How well do first-principles methods describe C4H18Cl4MnN8O4 (P21/c)?

Volume
- experiment: 10.54 Å³/atom (293 K, diffraction)
- calculated, r2SCAN+rVV10: 10.16 Å³/atom